Simulation summary

germanium (Ge), (001) slab, H-terminated 13.0 Å slab
functional: HSE06
calculated min. direct gap: 1.406 eV

rhombohedral GeBi2Te4 (R-3m, #166)
functional: rVV10
calculated min. direct gap: 0.510 eV
lab value: band gap = 0.2 eV

(11-20)-oriented rhombohedral PbMgSeTe surface (R3m, #160), 6.4 Å thin film
functional: HSE06
calculated min. direct gap: 1.295 eV

(11-20)-oriented rhombohedral ordered Ga0.5Al0.5P0.5Sb0.5 surface (R3m, #160), 6.2 Å thin film
functional: PBE
calculated min. direct gap: 0.282 eV

CdZnSe2 (R3m), (11-20) surface, 8.4 Å film
functional: r²SCAN
calculated min. direct gap: 1.970 eV
lab value: bulk CdZnSe2 (alloy, F-43m): band gap = 2.1 eV (experimental value quoted from Adachi's 2009 compilation)

orthorhombic disilicon dinitride oxide (Si2N2O) (Cmc2_1, #36), (010) slab, 8.3 Å thin film
functional: HSE06@PBE
calculated min. direct gap: 4.590 eV

Ca2ZnN2 (I4/mmm), (110) surface, 10.0 Å film
functional: PBEsol
calculated min. direct gap: 1.083 eV
lab value: bulk Ca2ZnN2 (crystalline Ca2ZnN2, I4/mmm): smallest direct gap = 1.9 eV (powder)

orthorhombic silicon phosphide (Cmc2_1, #36)
functional: HSE06@PBE
calculated min. direct gap: 1.744 eV
lab value: band gap = 1.71 eV

monoclinic HfO2 (P21/c), (010) surface, 7.7 Å film
functional: LDA
calculated min. direct gap: 1.879 eV
lab value: bulk HfO2 (monoclinic, P21/c): smallest direct gap = 5.61 eV (powder, 300 K, diffuse reflectance)

hexagonal boron nitride (BN) (P-6m2, #187), free-standing 2D crystal, 4 ML
functional: PBE0@PBE
calculated min. direct gap: 6.568 eV
lab value: BN (hexagonal layered, P63/mmc): smallest direct gap = 6.36 eV (film, 300 K, photocurrent excitation spectroscopy)

(110)-oriented monoclinic ordered Sc0.6In0.4N surface (C2/m, #12), 9.1 Å thin film
functional: PBE0+D3(BJ)
calculated min. direct gap: 2.312 eV

(10-10)-oriented wurtzite gallium arsenide surface, 13.9 Å thin film
functional: PBE0@PBE
calculated min. direct gap: 2.120 eV
lab value: bulk GaAs (F-43m): band gap = 1.43 eV (bulk)

orthorhombic Ga2AlAsSb2 (Imm2, #44)
functional: HSE06@PBE
calculated min. direct gap: 0.804 eV

HfSiC2 (P63mc)
functional: LDA
calculated min. direct gap: 0.977 eV

3R-tungsten disulfide, free-standing 2D crystal, layer number N = 1
functional: rSCAN
calculated min. direct gap: 2.037 eV
lab value: bulk WS2 (3R, R3m): smallest direct gap = 2.06 eV (77 K, A exciton transition energy, exciton binding not added)

SnGeSe2 (Pmc21), sheet, 1 layer
functional: rVV10
calculated min. direct gap: 1.197 eV